Formula & Space group & Case & measured & Method & Remark & Result \\
\hline
monoclinic PdPbS₄ & P2/m & - & - & rev-vdW-DF2 & - & average DOS within approximately ±0.2 eV of the Fermi level 0.350 states/eV per atom \\
orthorhombic Ta₆MoW₄Ir & Imm2 & - & - & mBEEF & doubtful: it includes the strain energy of another functional's geometry & formation energy -0.2 eV atom⁻¹ \\
L12 PdCu3 & Pm-3m & +1% uniaxial strain along [001] & unstrained PdCu3 (Pm-3m): volume 12.56 Å³/atom (diffraction) & EAM (force field) & - & V/N 13 Å^3/atom \\
monoclinic PbGe₂SeTe₂ & Cm & - & - & DFT (r2SCAN) & - & volumetric mass density 6.526 g/cm3; average nearest-neighbour interatomic distance 2.757 Å; unit-cell edge length a 19.07 Å; b-axis lattice constant 4.243 Å; unit-cell parameter c 4.386 Å; interaxial angle β in the conventional cell 100.1 deg \\
tetragonal TaRu & P4/mmm & (100) in-plane biaxial strain of -0.5% & unstrained TaRu (P4/mmm): volume 15.37 Å³/atom (diffraction) & DFT (LDA) & - & V/N 15 Å^3/atom \\
tetragonal Pt₈Cu & I4/mmm & same cell size and shape as Rh₈Cu & - & DFT (r2SCAN) & - & average nearest-neighbour interatomic distance 2.627 Å; average distance from the Pt site to its 12 nearest neighbors 2.681 Å \\
tetragonal Ga₂Se₂Te & I4₁md & (001) in-plane biaxial strain of +0.75% & unstrained Ga2Se2Te (I41md): volume 28.26 Å³/atom (diffraction) & DFT (LDA) & - & V/N 28 Å^3/atom \\
anti-CdCl2-type Y₂C & - & shear strain of +1.12% between the [112̄0] and [0001] directions & - & DFT (PBEsol) & - & average DOS within approximately ±0.2 eV of the Fermi level 0.929 states/eV per atom; average vF 2.277 10⁵ m/s; strain energy 0.061 meV/atom; stress in shear 0.131 GPa \\